Calculations on 1T'-molybdenum ditelluride with r2SCAN+D3(BJ) yield a lattice parameter a of 6.321 Å, a lattice parameter b of 3.495 Å, a c lattice constant of 13.99 Å, a density of 7.556 g/cc, a ⟨d_NN⟩ of 2.733 Å and a lattice parameter β (conventional cell) of 92.89 deg. When MoTe2 (P21/m) is measured, a = 6.32, b = 3.469, c = 13.86 Å (1T' monoclinic, single crystal, 300 K, single-crystal X-ray diffraction, on the paper's own axes) and the density is 7.67 g/cm³ (β, monoclinic).
Calculations on Hf1 O8 Ru1 Ti2 (#12) with TPSS (remark: doubtful: it includes the strain energy of another functional's geometry) yield a heat of formation of -2.60 eV per atom.
Calculations on Ge1 Pd2 Si1 (#11) with r2SCAN yield a mean density of states in a window of roughly ±0.2 eV centred on E_F of 0.286 states/eV per atom.
Calculations on Bi1 O4 Re1 (#63) with HSE06 yield a calculated energy band gap of 0.00 eV.
With LDA, we obtain for Cl2 H1 Na1 Zn1 (#47) (remark: doubtful: it includes the strain energy of another functional's geometry) a heat of formation of -1.11 eV per atom.
With GLLB-SC, we obtain for Ga5AlP6 (P3m1) a calculated smallest direct gap of 2.830 eV.
With vdW-DF-C09, we obtain for As1 Au1 Sr1 (#194) (ε_biax = -1.5% in the (10-10) plane) (remark: without LO-TO splitting) a highest phonon wavenumber at q = 0 (without LO–TO splitting) of 184 cm^-1.
With PBE, we obtain for rhombohedral aluminium carbide (#166) (ε_biax = +1.6% in the (0001) plane) a strain along the (0001) plane normal of -0.461 %.
Calculations on Al4 In1 Sb5 (#160) (1 GPa) with r2SCAN yield a volumetric change of -1.787 %.
Calculations on Ag1 La1 Nb2 O7 (#119) (7.5 GPa) with B3LYP yield a calculated smallest direct gap of 2.161 eV.
Calculations on Li18 Si3 Sn5 (#156) with PET-OMat-S (machine-learned potential) yield an elastic stiffness c44 of 17.57 GPa, a Poisson's ratio (Hill) of 0.229, a polycrystalline longitudinal elastic wave velocity v_l of 4.552 km/s, a S-wave velocity of the polycrystalline material of 2.698 km/s and a Debye temperature (elastic) of 342.8 K.
Calculations on Hf1 S1 Se3 Sn1 (#156) with LDA (remark: doubtful: it includes the strain energy of another functional's geometry) yield a heat of formation of -0.96 eV per atom.
Calculations on Fe6 Ni1 Pt1 (#123) (ε_biax = -2% in the (001) plane) with EAM (force field) (remark: doubtful: it relaxed to a cell whose proportions differ from the given one's by over 8%) yield an E_strain of 5.445 meV/atom and an average in-plane stress (tensile positive) of -3.657 GPa.
With MACE-MPA-0 (machine-learned potential), we obtain for Ag1 Ni2 Sn1 (#216) (remark: doubtful: the cell is unstable against strain in DFT) an elastic stiffness c11 of 101.3 GPa, an elastic stiffness c12 of 131.0 GPa and an elastic stiffness c44 of 48.01 GPa.
With PBE+D3(BJ), we obtain for beta-antimony(III) telluride (#12) a heat of formation of -0.08 eV per atom. Experimentally, Sb2Te3 (rhombohedral, R-3m) has a formation enthalpy of -56.5 kJ/mol (298 K).
Calculations on Mo1 N1 Ta1 (#160) with PBE yield a mean density of states in a window of roughly ±0.2 eV centred on E_F of 0.619 states/eV per atom, a Fermi velocity averaged over the Fermi surface of 3.851 10⁵ m/s, a Hill shear modulus of 73.01 GPa, a VRH Young's modulus of 201.6 GPa, an elastic stiffness c11 of 379.7 GPa and an elastic stiffness c12 of 218.6 GPa.